Task: estimate the rev-vdW-DF2 result for Y6SiC2I6 (space group C2/m, #12).
Answer: energy of mixing ΔE_mix (reference states: Y2CI2 and Y2SiI2, both in space group R-3m) 23.73 meV/atom

Task: estimate the HSE06 result for a Hg dopant on a Cu site (Hg(Cu)) in stannite-type Cu2CdGeTe4 (1 in 8) (remark: doubtful: it includes the strain energy of another functional's geometry).
Answer: substitution energy 0.87 eV

Task: estimate the HSE06 result for a neutral La vacancy (next to 1 Ir) in La5IrGa2 (space group Pbam) (32-atom cell).
Answer: N(E) within ~0.4 eV of EF 0.755 states/eV per atom

Q: What does GFN1-xTB (tight binding) give for a H dopant on an O site (H(O)) in anti-CdI2-type Ti2O (space group P-3m1, #164) (1 in 9)?
A: The N(E) within ~0.4 eV of EF is 2.642 states/eV per atom.

Task: estimate the r2SCAN result for MnPt5 (space group C2/m, #12) (remark: not the ground state).
Answer: ΔEf -0.31 eV/atom

Task: estimate the r²SCAN+rVV10 result for FeSi (space group Pm-3m, #221) (remark: doubtful: it includes the strain energy of another functional's geometry).
Answer: ΔEf -0.31 eV/atom
Experimentally, FeSi (P213) has a formation enthalpy of -78.8 kJ/mol, or -0.408 eV/atom (298.15 K).

Task: estimate the HSE06 result for Fe2Co3Pd3 (space group P3m1, #156).
Answer: N(E) within ~0.4 eV of EF 0.339 states/eV per atom, spin polarisation of the electronic states near the Fermi level -35.36 % and highest spin moment of any atom 3.392 μ_B

Q: What does r2SCAN give for ordered Mg0.5Hg0.5F (space group R-3m, #166) (remark: doubtful)?
A: The unit-cell edge length c is 24.23 Å.

Q: What does rev-vdW-DF2 give for Pt5Al (space group P4/mmm, #123)?
A: The calculated E_gap is 0.00 eV.

Task: estimate the PBEsol result for the (100) surface of CaAl2Te4 (space group P4/nbm, #125) (8.0 Å film).
Answer: valence band maximum below the vacuum level 5.71 eV

Q: What does HSE06 give for the (100) surface of CuFeSb (space group P4/nmm, #129) (7.7 Å film) (remark: doubtful: it includes the strain energy of another functional's geometry)?
A: The surface energy per unit area is 1.01 J/m².

Q: What does LDA give for a freestanding sheet of NbS2 (space group P-6m2, #187) (4 layers)?
A: The WF is 6.33 eV.

Task: estimate the PBEsol result for Ag substituting for Pd in L12 FePd3 (space group Pm-3m) (1 in 24).
Answer: N(E) within ~0.4 eV of EF 1.038 states/eV per atom, spin polarisation of the electronic states near the Fermi level -53.91 %, net μ_spin per cell 33.19 μ_B and highest spin moment of any atom 3.299 μ_B

Task: estimate the LDA result for a neutral Mg-site vacancy (V(Mg)) in MgRhPdGa (space group F-43m, #216) (32-atom cell).
Answer: N(E) within ~0.4 eV of EF 0.299 states/eV per atom

Task: estimate the HSE12s result for a (100)-cut slab of Rh4NiZn (about 13 Å thick (on the ordered crystal's own axes), with Fe for the outermost Ni).
Answer: N(E) within ~0.2 eV of EF 0.433 states/eV per atom, spin polarisation of the electronic states near the Fermi level -41.74 % and highest spin moment of any atom 3.724 μ_B

Q: What does PBEsol give for a neutral Y interstitial in YMo6Se8 (space group R-3) (30-atom cell, from the pure elements)?
A: The defect formation energy is -0.44 eV.

Task: estimate the r2SCAN result for the (100) surface of YAgS2 (space group C2) (6.6 Å film).
Answer: valence band maximum below the vacuum level 5.98 eV

Q: What does r2SCAN give for Y5ScGa2O2 (space group Amm2)?
A: The N(E) within ~0.4 eV of EF is 0.664 states/eV per atom, the isotropic shear modulus μ (Hill approximation) is 53.22 GPa, the Hill-averaged Young's modulus is 132.2 GPa, the energy of mixing ΔE_mix (reference states: Y3GaO and Sc3GaO, both in space group Cmcm) is 8.938 meV/atom, the VRH Poisson's ratio is 0.242 and the longitudinal sound velocity vl (polycrystalline) is 5.395 km/s.

Q: What does r2SCAN give for Fe4Ni3 (space group R3m)?
A: The ΔEf is 0.02 eV/atom.

Task: estimate the HSE06 result for Hg substituting for Zn in Cu2ZnSnS4 (space group I-42m) (1 in 4) (remark: doubtful: it includes the strain energy of another functional's geometry).
Answer: substitution energy 1.53 eV

Q: What does r2SCAN give for the (001) surface of Hf2Zr3C2N3 (space group I4/mmm) (11.4 Å film)?
A: The mean distance to the closest neighbouring atom is 2.215 Å, the distance between the top and bottom atomic planes of the slab is 9.198 Å and the smallest interatomic separation is 2.135 Å.

Q: What does HISS give for WTiSiGe3 (space group C2, #5)?
A: The N(E) within ~0.4 eV of EF is 0.250 states/eV per atom.

Q: What does r²SCAN+D3(BJ)+SOC give for the (10-11) surface of Ir2CuAl4 (space group R-3m, #166) (10.8 Å film)?
A: The WF is 4.21 eV.

Task: estimate the PBEsol result for h-YInO3.
Answer: a-axis length 6.270 Å and unit-cell edge length c 12.22 Å
In experiments on it, a = 6.273, c = 12.256 Å (powder X-ray diffraction).